Formula	Space group	System	Functional	Remark	ω_max(Γ) [cm-1]	experiment
CaGaGeH	P3m1	-	PBEsol	without LO-TO splitting	1187	-
wurtzite AlN	P6_3mc	ε_[11-20] = +2%, uniaxial	PBEsol	without LO-TO splitting	710	AlN (F-43m): highest zone-centre phonon 646 cm⁻¹ (film, infrared spectroscopic ellipsometry)
TiNiSi	F-43m	-	LDA	without LO-TO splitting	352	-
CoCuAl3	P3m1	-	MACE-MPA-0 (machine-learned potential)	without LO-TO splitting	359	-
ZnO	F-43m	(001) plane strained biaxially by +2.4%	PBE+D3	without LO-TO splitting	386	ZnO (P63mc): highest zone-centre phonon 552 cm⁻¹ (the silent B1 mode, at 10 K, by inelastic neutron scattering, on a single crystal)
Ta2VN3	P-6m2	-	PET-MAD-S 1.6 (machine-learned potential)	without LO-TO splitting	838	-
Y3PbC	Pm-3m	-	PBEsol	without LO-TO splitting	417	-
Al3PAs2	I-4m2	-	PET-OMAD-S (machine-learned potential)	without LO-TO splitting	419	-
α-Ti	P6_3/mmc	(0001) plane strained biaxially by -3.6%	LDA	without LO-TO splitting	235	-
half-Heusler LiMgP	F-43m	-	PET-OMAD-S (machine-learned potential)	without LO-TO splitting	342	-
L12 AuCu3	Pm-3m	-	PET-OMAD-S (machine-learned potential)	without LO-TO splitting	218	-
cubic ScN	-	+2.25% biaxial (001) strain at constant perpendicular cell length	SevenNet-l3i5 (machine-learned potential)	without LO-TO splitting	309	ScN (Fm-3m): highest zone-centre phonon 340.7 cm⁻¹ (film, spectroscopic ellipsometry)
Mg2Sb	Fm-3m	-	r2SCAN	without LO-TO splitting	183	-
MgNiP	F-43m	-	LDA	without LO-TO splitting	332	-
defect chalcopyrite HgGa2Te4	I-4	-	PET-OMAD-S (machine-learned potential)	without LO-TO splitting	216	-
2H-SnS2	P-3m1	-	LDA	without LO-TO splitting	337	highest zone-centre phonon 339 cm⁻¹ (single crystal, room-temperature far-infrared reflectivity)
CaZnSbF	P4/nmm	-	LDA	without LO-TO splitting	285	-
GaAlBP3	P3m1	-	PET-OMat-S (machine-learned potential)	without LO-TO splitting	701	-
ordered Cd0.5Zn0.5S	P3m1	-	PBEsol	without LO-TO splitting	325	-
ordered Ta0.5Nb0.5Mo	P4/mmm	-	PET-OMAD-S (machine-learned potential)	without LO-TO splitting	244	-
ordered Nb0.5Ta0.5W	P4/mmm	-	PBE	without LO-TO splitting	232	-
LiBGeO4	I-4	3 GPa	PBEsol	without LO-TO splitting	943	-
B2 AuY	-	-	PBEsol	without LO-TO splitting	104	-
SrZnPF	P4/nmm	-	PBEsol	without LO-TO splitting	333	-